{"formula": "3R-MoSe2", "case": "atomically thin sheet, 3 layers", "xc": "PBE+D3(BJ)", "remark": "doubtful", "electron affinity χ [eV]": 4.09}
{"formula": "In2SeS", "sg": "R3m", "case": "sheet, 3 layers", "xc": "PBE+D3(BJ)", "remark": "doubtful", "electron affinity χ [eV]": 5.04}
{"formula": "orthorhombic ordered K0.5Li0.5AuS (010) surface", "sg": "Amm2", "case": "11.7 Å film", "xc": "PBE", "remark": "doubtful: the cells may differ in a second way, such as a distortion that only some of them made, so their differences needn't come from the stated change", "electron affinity χ [eV]": 2.64}
{"formula": "LiNbO3-type TaLiO3 (11-20) surface", "case": "5.1 Å film", "xc": "PBEsol", "electron affinity χ [eV]": 2.48}
{"formula": "trigonal ordered Sc0.5Ga0.5N (11-20) surface", "sg": "P3m1", "case": "6.7 Å film", "xc": "PBE", "electron affinity χ [eV]": 2.57}
{"formula": "orthorhombic Pb2MgCa2Sr (100) surface", "sg": "Pmn2_1", "case": "5.1 Å film", "xc": "PBEsol", "electron affinity χ [eV]": 1.37}
{"formula": "rhombohedral ordered Cd0.4Hg0.2Zn0.4S (11-20) surface", "sg": "R3m", "case": "6.0 Å film", "xc": "PBEsol", "electron affinity χ [eV]": 4.13}
{"formula": "KYS2", "sg": "R-3m", "case": "(11-20) surface, 8.1 Å film", "xc": "HSE06", "electron affinity χ [eV]": 1.80}
{"formula": "tetragonal ZnCd2S2Se (100) surface", "sg": "I-4m2", "case": "8.1 Å film", "xc": "LDA", "electron affinity χ [eV]": 4.49}
{"formula": "tetragonal ordered Ga0.5Al0.5P (100) surface", "sg": "P-4m2", "case": "17.5 Å film", "xc": "PBEsol", "electron affinity χ [eV]": 4.36}
{"formula": "rhombohedral ordered In0.4Ga0.4Al0.2P (11-20) surface", "sg": "R3m", "case": "7.9 Å film", "xc": "HSEsol", "electron affinity χ [eV]": 3.88}
{"formula": "zinc-blende ZnSe", "sg": "F-43m", "case": "(110) surface, 11.9 Å film", "xc": "PBE", "electron affinity χ [eV]": 3.77, "experimental value": "electron affinity = 4.12 eV ((110) face, photoemission ionisation energy minus band gap)"}